First-principles data

Formula  Symmetry  Case  Method  Result  lab value
B20 RuGe  -  -  HSEsol  computed band gap 0.62 eV  band gap = 0.15 eV (B20 cubic, ceramic, electrical resistivity)
Ge3Bi6SbAs2  C2/m  -  PBEsol  computed band gap 0.00 eV  -
VCo₄Al₃  P4/mmm, tetragonal  -  PBEsol  formation energy -0.50 eV/atom  -
C6H8N2O2  P21/c  at 8 GPa  rVV10  volume 6.8 Å³/atom  C6H8N2O2 (P21/c) at ambient pressure: volume = 9.13 Å³/atom (100 K, diffraction)
SrLiAs  P63/mmc  -  vdW-DF-C09  hole mass (harmonic mean over directions) 0.205 m_e; shear modulus (Hill average) 37.89 GPa; Young's modulus (Hill average) 88.52 GPa; elastic constant C11 104.9 GPa; elastic constant C12 18.12 GPa  -
Ga₂TeSe  P-6m2, hexagonal  -  HSE06+D3  computed band gap 1.24 eV  GaTe0.5Se0.5 (alloy, monoclinic, C2/m): band gap = 1.8 eV (nanostructure, photoluminescence)
Au₂HgSiS₃Se  Cm, monoclinic  -  PBEsol  formation energy -0.20 eV/atom  -
Hg₂GeSiAs₄  Fmm2, orthorhombic  -  PBEsol  density 6.695 g/cm³; mean distance to the nearest neighbour 2.469 Å  -